First-principles data

According to GGA-PBE, Li2AuBi [F-43m] has a density of states within about 0.2 eV of the Fermi level of 0.123 states/eV per atom. According to r2SCAN+rVV10, ordered CrP0.5Sb0.5 [P-6m2] (lattice parameters set to Cr2PAs values) has a density of states within about 0.2 eV of the Fermi level of 0.571 states/eV per atom, a mean Fermi velocity of 4.037 10⁵ m/s, a spin polarisation near the Fermi level of 12.33 % and a largest spin moment on one atom of 2.564 μB. At the GGA-PBEsol level, Cu2NiSn [Amm2] (+1% (001) biaxial strain) shows a density of states within about 0.2 eV of the Fermi level of 0.432 states/eV per atom, an energy relative to the unstrained cell of 1.549 meV/atom and a mean in-plane stress, positive in tension of 2.019 GPa. At the r²SCAN level, hcp Pt [P63/mmc] shows a density of states within about 0.2 eV of the Fermi level of 1.600 states/eV per atom. When unstrained FeAl (Pm-3m) is measured, the ordered moment is 0 μB (for Fe). At the GGA-PBE level, B2 iron monoaluminide (+1.2% (001) biaxial strain) shows a density of states within about 0.2 eV of the Fermi level of 1.134 states/eV per atom, a mean Fermi velocity of 2.992 10⁵ m/s, a spin polarisation near the Fermi level of -75.87 %, a largest spin moment on one atom of 0.755 μB, an energy relative to the unstrained cell of 2.682 meV/atom and a mean in-plane stress, positive in tension of 2.866 GPa. Experiment gives LaMnO3 (orthorhombic, Pnma) at ambient pressure an ordered moment of 3.87 μB (for Mn). According to LDA, LaMnO3 [Pm-3m] (at 3 GPa) has a density of states within about 0.2 eV of the Fermi level of 0.259 states/eV per atom, a spin polarisation near the Fermi level of -28.21 % and a largest spin moment on one atom of 3.013 μB. At the GGA-PBEsol level, FeB-type YNi [Pnma] (+0.75% biaxial strain in the (100) plane) shows a density of states within about 0.2 eV of the Fermi level of 0.750 states/eV per atom, an energy relative to the unstrained cell of 0.777 meV/atom and a mean in-plane stress, positive in tension of 0.808 GPa. At the MS2 level, AlBNSb [P-6m2] (remark: doubtful) shows a density of states within about 0.2 eV of the Fermi level of 0.067 states/eV per atom.